MgTiO3 (magnesium titanate) (space group C2/m), +3% biaxial strain in the (001) plane, other dimensions held / DFT-PBEsol / calculated bandgap 2.8 eV [measured: unstrained MgTiO3 (geikielite, R-3): band gap = 3.7 eV]
Hf1 S2 Se2 Ti1 (space group P3m1) / PBE+D3(BJ) / density ρ 5.860 g/cm³ / mean nearest-neighbour (NN) spacing 2.521 Å / unit cell dimension a 3.552 Å / c-axis lattice parameter 11.63 Å / average nearest-neighbor distance at the 6-coordinate Hf site 2.584 Å
Mg4SnSiO8 (space group P2/m) / DFT-PBE (remark: doubtful: the result may have an error that comes from the set-up or the analysis) / first-shell ⟨d⟩ at the Mg site 2.082 Å
Mo1 W3 (space group R-3m), +2% biaxial strain in the (0001) plane / MACE-MPA-0 (machine-learned potential) / strain energy per atom 19.23 meV/atom / mean biaxial stress (tension positive) 9.342 GPa
Hf1 Si2 V1 (space group Cmmm) / rVV10 / density of states at the Fermi energy 0.524 states/eV per atom / average electron speed at the Fermi level 3.866 10⁵ m/s
Ge1 Ir1 Pd3 Si3 (space group Pm) / DFT-PBE / DOS within ~0.2 eV of E_F 0.233 states/eV per atom
InGaZnO4 (IGZO) (space group R3m), +1% biaxial strain in the (0001) plane / DFT-PBE / calculated E_g (direct) 1.197 eV [measured: unstrained InGaZnO4 (R-3m): band gap = 3.27 eV (powder, optical gap)]
NiCu4 (space group C2/m), +3% biaxial strain in the (001) plane / WC / volume per atom 11 Å3/atom
PdPt3 (space group Pmmm) / EAM (force field) / Hill-averaged shear modulus G_H 64.27 GPa / E_Hill 179.2 GPa / Poisson's ratio (Hill) 0.394 / speed of sound (longitudinal, polycrystalline) 4.369 km/s / transverse sound velocity v_t of the polycrystalline aggregate 1.826 km/s / elastic-constant Debye temperature T_D 249.9 K
P, sheet, +1.6% biaxial strain in its plane / DFT-PBE (remark: without LO-TO splitting) / maximum zone-center phonon frequency (no LO-TO splitting) 447 cm⁻¹
Cs1 La1 Mn1 O4 (space group P4/nmm) / DFT (r2SCAN) / max. atomic spin moment m_s 2.820 μ_B
Mo1 S1 Se1 (space group P63mc) / DFT (r2SCAN) / calculated bandgap 0.8 eV [measured: Mo1 S1 Se1 (P3m1): band gap = 1.96 eV (film, 1 layer, 13 K, scanning tunnelling spectroscopy)]